C6H10O (P212121): theory against experiment

Volume
- calculated, r2SCAN+rVV10: 7.8 Å³/atom
- expt.: 8.45 Å³/atom (150 K, diffraction)